First-principles data

With vdW-DF2, we obtain for a Sb-for-Bi substitution in Sc4BiAs2 in P21/m, no. 11 (site fraction 1/4) a mean density of states in a window of roughly ±0.4 eV centred on EF of 0.686 states/eV per atom. With r2SCAN+D3(BJ), we obtain for LaTaN2O in Pmc21 a CBM effective mass of 0.49 m₀. With r2SCAN, we obtain for the (100) surface of MoPt2 in Immm (5.5 Å film) a calculated band gap Eg of 0.00 eV. Calculations on the (101) facet of Sc3Ni2Ga in P4/mmm, no. 123 (12.0 Å thick film) with optB86b-vdW yield an E_vac − EF of 3.82 eV. With r2SCAN, we obtain for Si substituting for Sn (site 3 of 3) in Sn3Ge4 in P-1 (1 in 12) a mean density of states in a window of roughly ±0.4 eV centred on EF of 0.049 states/eV per atom. Calculations on a Mn-for-Pd substitution (12-fold site) in Pd5AgSe in P4/mmm, no. 123 (site fraction 1/20) with r2SCAN+rVV10 yield a mean density of states in a window of roughly ±0.4 eV centred on EF of 0.458 states/eV per atom, a spin polarization near EF of -4.45 %, a total spin magnetic moment of the cell of 4.865 Bohr magnetons and a largest local spin magnetic moment μ_spin of 4.388 Bohr magnetons. Calculations on a Si-for-Sb substitution in CsNaSb in I4/mmm, no. 139 (site fraction 1/10) with r2SCAN yield a ΔE_sub of 2.21 eV. With HISS, we obtain for a two-dimensional (2D) nanosheet of yttrium bromide in R-3, no. 148 (4 monolayers) a calculated direct band gap of 5.824 eV and a hole eff. mass (directional harmonic avg.) of 6.271 m₀. With OFR2, we obtain for a Sc-for-Co substitution in Heusler MnCo2Si in Fm-3m, no. 225 (site fraction 1/16) (remark: doubtful: the average over energy may be far from the value at the Fermi level itself, and can even change the other way) a spin polarization near EF of 75.12 %. With r2SCAN, we obtain for the (010) facet of Co3PdNi6 in P21/m, no. 11 (7.0 Å thick film) a net magnetic moment μ of 1.06 μ_B/atom. With PBEsol, we obtain for the (010) surface of Ag2Nb3Se6Te in Amm2 (15.2 Å film) a mean density of states in a window of roughly ±0.2 eV centred on EF of 0.214 states/eV per atom. With PBEsol, we obtain for a neutral K-site vacancy in potassium hexafluoropalladate(IV) in P-3m1, no. 164 (27-atom simulation cell) a total spin magnetic moment of the cell of 1 Bohr magnetons and a largest local spin magnetic moment μ_spin of 0.140 Bohr magnetons. Calculations on Zn substituting for Al in SrNi3Al2 in P6/mmm (1 in 12) with vdW-DF-cx (remark: doubtful: it includes the strain energy of another functional's geometry) yield a ΔE_sub of 0.59 eV. With r2SCAN, we obtain for Ta2Co3Au2 in R-3m, no. 166 (remark: doubtful: a missing or small moment may come from starting with too little spin, or none) a heat of formation of -0.01 eV atom⁻¹. Calculations on neutral antisite Cl on the Br sublattice in Cs2BrClF2 in I4mm, no. 107 (30-atom simulation cell) with DD-r2SCANH yield a calculated largest energy gap near the Fermi level of 6.501 eV and a calculated highest occupied to lowest unoccupied eigenvalue gap of 6.501 eV. With r2SCAN, we obtain for a neutral Al-site vacancy in Sc4PdZnAl2 in R-3m, no. 166 (32-atom cell, chemical potentials of the pure elements) a defect formation energy of 1.51 eV. With HSE03, we obtain for the (010) facet of Cd3Hg2S2Te3 in Cm, no. 8 (8.8 Å thick film) a calculated band gap Eg of 1.76 eV. Calculations on marcasite-type cobalt diselenide with PBEsol+DMFT yield a largest local d moment surviving at long times in the paramagnet of 0.470 Bohr magnetons, an instantaneous d-shell moment (maximum over sites) of 1.452 Bohr magnetons and an effective mass enhancement of 1.712. With r2SCAN+SOC, we obtain for the (100) facet of AuAg4In in Cmmm, no. 65 (6.1 Å thick film) an E_vac − EF of 4.35 eV. Calculations on the (100) surface of Sr2Pd2Ga in Fdd2 (7.6 Å film) with r2SCAN yield an E_vac − EF of 2.98 eV. Calculations on a (10-10) slab of Zr6Ga2Al (thickness: approx. 13 Å, indexing: ordered cell, substitution: Zn for outermost Ga) with PBEsol yield an E_vac − EF of 3.70 eV. Calculations on a neutral As vacancy (site 3 of 3) in InAl4P2As3 in Cm (30-atom cell) with r2SCAN+rVV10 (remark: doubtful: the run may have ended in a false, metastable or unconverged electronic or spin state) yield a calculated largest energy gap near the Fermi level of 1.071 eV. With HSE12s, we obtain for the (11-20) facet of B8 magnesium telluride (10.5 Å thick film) a calculated band gap Eg of 1.74 eV. Experiment gives bulk MgTe (F-43m) a band gap of 3.6 eV. With HSE06, we obtain for neutral antisite In on the Na sublattice (5-fold site) in Na2In2SiS6 in Cc, no. 9 (44-atom cell, chemical potentials of the pure elements) a defect formation energy of 2.17 eV. With HSEsol, we obtain for the (10-10) surface of V2Mo3Cr4 in P-3m1 (14.5 Å film) a calculated band gap Eg of 0.00 eV. Calculations on a Ge-for-Mg substitution in zinc-blende magnesium selenide (site fraction 1/27) with DD-r2SCANH yield a calculated largest energy gap near the Fermi level of 2.990 eV and a calculated highest occupied to lowest unoccupied eigenvalue gap of 2.990 eV. As measured, undoped MgSe (zinc blende, F-43m) has a band gap of 4.05 eV (300 K). With HSE06, we obtain for a neutral O-site vacancy (next to 1 Te) in strontium tellurate in C2/c, no. 15 (24-atom simulation cell) an average outward relaxation of the first-neighbor shell around the defect of -0.034 angstrom and a maximum displacement of a host atom from its unrelaxed position of 0.291 angstrom. Calculations on gamma-Ge3N4 in Fd-3m with r2SCAN yield a cell length a of 8.224 angstrom, a mass per unit volume of 6.542 g cm⁻³, a mean nearest-neighbour distance of 1.923 angstrom and a Ge–neighbour distance averaged over the 4 closest atoms of 1.960 angstrom. Experimentally, Ge3N4 (Fd-3m) has a = 8.213 Å (γ, spinel) and a density of 6.57 g/cm³ (γ, spinel). With LDA, we obtain for the (001) surface of Y6CoCu5 in Immm (21.6 Å film) a mean density of states in a window of roughly ±0.2 eV centred on EF of 0.809 states/eV per atom. Calculations on TaNbC in Pmc21, no. 26 with AM05 yield a mean density of states in a window of roughly ±0.4 eV centred on EF of 0.351 states/eV per atom. With HSE06, we obtain for a neutral Ag vacancy in AgGa7 in Fm-3m (32-atom cell) a mean density of states in a window of roughly ±0.4 eV centred on EF of 0.340 states/eV per atom. With PBEsol, we obtain for an As-for-C substitution (site 6 of 6) in GeSi3C3Sn in P1, no. 1 (site fraction 1/12) a ΔE_sub of 0.53 eV.